{"formula": "L12 CrPt3", "sg": "Pm-3m", "experimental value": "ordered moment 2.88 μB (for Cr, polarized neutron diffraction)", "xc": "v2-sregTM", "density of states N(E) averaged over approximately EF ± 0.4 eV [states/eV per atom]": 1.084, "spin polarization near the Fermi level [%]": 54.19, "largest local magnetic moment (spin contribution) [Bohr magnetons]": 2.848}